Calculated properties

| Crystal | Symmetry | Case | Method | Remark | Valence band maximum below the vacuum level [eV] | observed |
|---|---|---|---|---|---|---|
| WMoS2Se2 | Pm | sheet, 1 layer | r²SCAN+D3(BJ) | - | 5.67 | - |
| Te2GeO6 | P21/c | (010) surface, 6.9 Å film | PBEsol+D3(BJ) | - | 6.53 | - |
| TiO2-II | Pbcn | (001) surface, 9.9 Å film | SCAN | - | 7.36 | TiO2 (P42/mnm): ionisation energy = 7.36 eV (single crystal, (001) face, photoelectron spectroscopy) |
| HfSTe | - | free-standing 2D crystal, biaxially strained in-plane by +2% | PBEsol+U | doubtful | 4.86 | - |
| Ga$_2$TeSe | P$\bar{3}$m1 | free-standing 2D crystal, layer count 3 | HSE06@PBE | doubtful | 5.49 | - |
| YScInN3 | Imm2 | (100) surface, 10.0 Å film | DFT-r2SCAN | - | 3.82 | - |
| Pb$_2$SeTe(11$\bar{2}$0) slab | R$\bar{3}$m | film 9.0 angstroms in thickness | DFT-PBEsol | - | 4.75 | - |
| titanium trisulfide | P2$_1$/m | free-standing 2D crystal, layer count 2 | DFT-PBEsol | - | 5.40 | - |